Simulation summary

| crystal | space group | system | observed | functional | remark | atomic volume [Å³ per atom] |
|---|---|---|---|---|---|---|
| RhNi₇ | #225 | - | - | r2SCAN | - | 11 |
| Cd3Zn2S5 | R3m | - | - | PET-MAD-S 1.6 (machine-learned potential) | - | 23 |
| ordered Cd₀.₇₅Zn₀.₂₅S | #215 | - | - | WC | - | 23 |
| ZnMg₃SeTeS₂ | #25 | - | - | r2SCAN | - | 25 |
| CuAgGa₄As₂S₄ | #21 | - | - | PBEsol | - | 21 |
| Cr2FeAl | Pmmm | -1.2% biaxial strain in the (001) plane | - | PBEsol | doubtful | 11 |
| Ti₂Zn₂Sn | #65 | - | - | vdW-DF3-opt1 | - | 16 |
| InBr2Cl | P1 | - | - | rVV10 | - | 30 |
| beta-molybdenum digermanide | - | +0.8% [001] uniaxial strain | unstrained MoGe2 (Pnma): volume = 15.65 Å³/atom (diffraction) | OFR2 | - | 15 |
| YCuSn | #186 | - | - | r²SCAN-L | - | 22 |
| Cs₂Na₃LiAsP | #6 | - | - | r²SCANh | - | 31 |
| Ba₂FeH₆ | #225 | - | - | PET-OMat-S (machine-learned potential) | - | 14 |
| In₂AlAs₃ | #156 | - | - | r2SCAN | - | 27 |
| La2PdCuGe2 | P-6m2 | - | - | optPBE-vdW | - | 23 |
| magnesium boronitride | #194 | +1.6% (10-10) biaxial strain | unstrained Mg3BN3 (P63/mmc): volume = 12.46 Å³/atom (diffraction) | PBEsol | - | 13 |
| hcp Au | P63/mmc | - | volume = 17.77 Å³/atom (diffraction) | SG4 | - | 17 |
| In₃Al₂P₄Sb | #44 | +1.6% [100] uniaxial strain | - | SevenNet-0 (machine-learned potential) | - | 26 |
| tetragonal yttrium disilicide | - | +1.5% [100] uniaxial strain | unstrained YSi2 (P6/mmm): volume = 17.71 Å³/atom (diffraction) | HSE06 | - | 19 |
| Co₆Zn₃Sn₂Pb | #71 | - | - | HSE06 | doubtful: the cells may differ in a second way, such as a distortion that only some of them made, so their differences needn't come from the stated change | 16 |
| FrK2F3 | P-3m1 | +1.2% uniaxial strain along [0001] | - | PET-MAD-S 1.6 (machine-learned potential) | - | 22 |
| TaPt₂ | #63 | +1.5% [100] uniaxial strain | unstrained TaPt2 (Cmcm): volume = 15.90 Å³/atom (diffraction) | AM05 | - | 16 |
| Al₇P₂As₃Sb₂ | #160 | -3% (10-10) biaxial strain | - | PBEsol | - | 23 |
| Nb2Se5 | Fdd2 | - | - | r2SCAN | doubtful: this method may have relaxed the cell to another structure than the given one | 36 |
| AgGa₃As₂Se₂ | #115 | +2.4% (110) biaxial strain | - | r2SCAN | - | 24 |